Computed values

We ran GFN1-xTB (tight binding) on W2MoReS8 (Pmm2) (under uniaxial strain of +0.75% in the [100] direction) (remark: doubtful: it relaxed to a cell whose proportions differ from the given one's by over 8%) and found that its volume is 17.3 Å³/atom.
We ran DFT (LDA) on Co2RuSi (Fm-3m) (at the lattice parameters of Co2MnSi) (remark: doubtful) and found that its magnetic moment is 0.66 μB/atom.
When Ga2AlSb3 (Imm2) (under uniaxial strain of +3% in the [100] direction) is calculated with DFT-PBE, the uniaxial stress, positive in tension is 2.011 GPa.
We ran DFT (LDA) on Sr2TiSnO6 (Pmm2) (remark: doubtful) and found that its hole mass (harmonic mean over directions) is 1.091 m_e.
We ran PBE+U on SrGeVO4 (Pnma) and found that its largest spin moment on one atom is 2.700 μB.
When zinc-blende silicon carbide is calculated with DFT-PBEsol, the energy relative to the P3m1 structure is -0.98 meV/atom.
In the lab, Ti3Sb (Pm-3n) shows a volume of 17.76 Å³/atom (diffraction). When Ti3Sb (Pm-3n) is calculated with DFT-PBE, the volume is 17.8 Å³/atom.
We ran DFT (LDA) on ordered In1.5Al0.5O3 (R3) ((0001) plane strained biaxially by -1.6%) (remark: doubtful) and found that its hole mass (harmonic mean over directions) is 2.525 m_e.
We ran DFT-HSE06 on Cu3NbSe2S2 (Cmm2) (+1% (001) biaxial strain, out-of-plane dimension fixed) and found that its calculated smallest direct gap is 2.877 eV.
We ran DFT-PBEsol on sodium tetrafluoroaurate (NaAuF4) (I4/mcm) ((110) plane strained biaxially by -1%) (remark: doubtful) and found that its hole mass (harmonic mean over directions) is 2.155 m_e.
When TaWS4 (P-3m1) ((0001) plane strained biaxially by +2.4%) is calculated with DFT-r2SCAN (remark: doubtful), the density of states within about 0.4 eV of the Fermi level is 0.314 states/eV per atom.
When CaCdCo4O8 (F-43m) (under 20 GPa pressure) is calculated with DFT-HSE06, the calculated smallest direct gap is 3.889 eV.
When Ti5Mo2C3N4 (Imm2) ((100) plane strained biaxially by -3%) is calculated with PET-OMAD-S (machine-learned potential), the energy relative to the unstrained cell is 31.92 meV/atom and the mean in-plane stress, positive in tension is -18.46 GPa.
When Heusler Co2MnGa (Fm-3m) (+1.5% [110] uniaxial strain, lateral dimensions fixed) is calculated with DFT-PBE, the mean distance to the nearest neighbour is 2.475 Å, the shortest distance from Ga to its first shell of neighbours is 2.476 Å and the longest distance from Ga to its first shell of neighbours is 2.499 Å.
When Mg2PBr (P-6m2) (under +4.5% shear between [1-100] and [11-20]) is calculated with DFT-PBEsol (remark: doubtful), the hole mass (harmonic mean over directions) is 0.665 m_e.
We ran PET-OMat-S (machine-learned potential) on NiAg3 (Pm-3m) and found that its volume is 16.0 Å³/atom.
As measured, Ni (Fm-3m) has a saturation moment per atom of 0.61 μB (fcc, 298 K). We ran DFT (LDA) on nickel (Ni) and found that its magnetic moment is 0.61 μB/atom.
We ran PBE+D3 on a freestanding sheet of germanium carbide (GeC) and found that its electron affinity is 2.43 eV.
In experiments on AgAl (R-3m), the volume is 17.18 Å³/atom (diffraction). When AgAl (P-3m1) is calculated with r2SCAN+rVV10, the volume is 16.3 Å³/atom.
We ran DFT-PBEsol on Mg2InAlO5 (P63/mmc) and found that its formation energy is -2.51 eV/atom.
We ran DFT-r2SCAN on ordered W0.375Mo0.625N (P-6m2) (under 4 GPa pressure) and found that its density of states within about 0.4 eV of the Fermi level is 0.357 states/eV per atom.
When ScAl3O6 (Pm) is calculated with DFT-PBEsol, the density is 2.522 g/cm³, the mean distance to the nearest neighbour is 1.756 Å, the lattice constant a is 4.755 Å, the lattice constant b is 3.088 Å, the lattice constant c is 9.950 Å and the β of the conventional cell is 90.48 °.
We ran DFT-r2SCAN on scandium niobate (ScNbO4) (Cmc2_1) (remark: doubtful) and found that its hole mass (harmonic mean over directions) is 1.673 m_e.
We ran DFT (LDA) on Co2PtSi6 (P-3m1) and found that its formation energy is -0.58 eV/atom.
We ran DFT-PBE on ordered Ge0.25Si0.75O2 (C2/m) ((100) plane strained biaxially by +3%) and found that its volume is 8.7 Å³/atom.
We ran PW91 on zinc(II) oxide (ZnO) (P4_2/mmc) (remark: doubtful) and found that its density of states within about 0.2 eV of the Fermi level is 0.039 states/eV per atom.
Measurements on unstrained BeBr2 (Ibam) find a volume of 26.77 Å³/atom (diffraction). When BeBr2 (Ibam) (+1.5% uniaxial strain along [001]) is calculated with PET-MAD-S 1.6+D3(BJ) (machine-learned potential), the volume is 26.8 Å³/atom.
We ran DFT-PBEsol on MgCdSSe (P3m1) and found that its calculated smallest direct gap is 1.625 eV.
We ran PBE0@PBE on Mg4HfSnO8 (P2/m) and found that its calculated band gap is 6.04 eV.
When YGe2NbO8 (I-4) (under uniaxial strain of +2% in the [100] direction) is calculated with SevenNet-l3i5 (machine-learned potential), the volume is 11.1 Å³/atom.
We ran DFT (LDA) on Li2PbMgP2O8 (P-3) (+1.6% uniaxial strain along [11-20], other dimensions held) (remark: doubtful) and found that its electron effective mass is 0.71 m_e.
When ordered Sn0.5Si0.5O2 (C2/m) is calculated with SevenNet-l3i5 (machine-learned potential), the bulk modulus is 184 GPa.